ordered Mo$_{0.75}$W$_{0.25}$Te$_{2}$ (Imm2) (+1.5% biaxial strain in the (010) plane, other dimensions held) was studied in r2SCAN+rVV10, where its computed bandgap equals 0.75 eV.
Within N12, VCuCd$_{2}$ (P4/mmm) (remark: not the ground state) is found to have a computed bandgap of 0.00 eV.
Within PBEsol+DMFT, NiMn (P4/mmm) is found to have a computed bandgap of 0.00 eV. As measured, NiMn (L1_0, P4/mmm) has a band gap of 0 eV (a metal, no gap).
Within DFT-LDA, vacancy-ordered double perovskite Cs$_{2}$TeBr$_{6}$ is found to have a computed bandgap of 2.07 eV. As measured, it has an optical gap of 2.2 eV (optical).
Within r2SCAN+rVV10, SnAt2 (R-3m) is found to have a computed bandgap of 1.25 eV.
Within HSE06 hybrid DFT, La$_{4}$CuPdSn$_{8}$ (Cm) is found to have a computed bandgap of 0.00 eV.
Within r2SCAN meta-GGA, K$_{2}$Al$_{3}$ (I4/mmm) is found to have a computed bandgap of 0.30 eV.
Within HSE06+D3(BJ), Hf5S2Se6Te2 (P3m1) (-1.2% biaxial strain in the (0001) plane) is found to have a computed bandgap of 0.00 eV.